BiFeCl (space group Pmn2_1) by SevenNet-l3i5 (machine-learned potential) (remark: without LO-TO splitting) => top optical phonon 314 cm-1
lanthanum oxytelluride (space group I4/mmm), -1% biaxial strain in the (001) plane by DFT (PBE) (remark: without LO-TO splitting) => top optical phonon 417 cm-1
NaKH2 (space group P4/mmm), +1.5% shear strain between [110] and [001] by BLYP+D3(BJ) (remark: without LO-TO splitting) => top optical phonon 915 cm-1
Sr2PNbTe6 (space group P-3m1) by MACE-MPA-0 (machine-learned potential) (remark: without LO-TO splitting) => top optical phonon 176 cm-1
GaSc4N5 (space group R-3m) by MACE-MPA-0+D3(BJ) (machine-learned potential) (remark: without LO-TO splitting) => top optical phonon 651 cm-1
sulfur (space group P3_221), +1.5% biaxial strain in the (0001) plane by PBEsol+D3 (remark: without LO-TO splitting) => top optical phonon 489 cm-1; vs experiment: unstrained S (orthorhombic S8, Fddd): highest zone-centre phonon = 470 cm⁻¹ (powder, Raman)
MoSeTe, sheet by Stillinger-Weber (force field) (remark: without LO-TO splitting) => top optical phonon 379 cm-1
AlWTa (space group P-6m2) by DFT (PBEsol) (remark: without LO-TO splitting) => top optical phonon 248 cm-1
W3NbSe8 (space group P-6m2) by GFN1-xTB (tight binding) (remark: without LO-TO splitting) => top optical phonon 309 cm-1
Pt6Si2Ge (space group P-6) by PET-OMat-S (machine-learned potential) (remark: without LO-TO splitting) => top optical phonon 353 cm-1
SnBaS2 (space group R-3m) by DFT-LDA (remark: without LO-TO splitting) => top optical phonon 236 cm-1
B2 ZnY (space group Pm-3m) by RPBE (remark: without LO-TO splitting) => top optical phonon 135 cm-1